Q: What does rev-vdW-DF2 give for WReTe4 (No. 187)?
A: The crystallographic density D_x is 9.507 g/cm3, the avg. NN distance r_NN is 2.721 Å, the a is 3.592 Å, the lattice parameter c is 13.77 Å and the mean Te-site bond distance (CN = 3) is 2.721 Å.

Q: What does PBEsol give for CuAl2-type iron distannide (FM state)?
A: The cell volume per atom is 18.1 A^3/atom.
As measured, FeSn2 (I4/mcm) has a volume of 18.92 Å³/atom (295 K, diffraction).

Q: What does MACE-MPA-0 (machine-learned potential) give for Zr7C3N4 (C2/m) (+1.6% biaxial strain in the (001) plane)?
A: The cell volume per atom is 12.8 A^3/atom.

Task: estimate the PBE+U result for GdTa3O9 (No. 11).
Answer: magnetic moment 0.54 μB per atom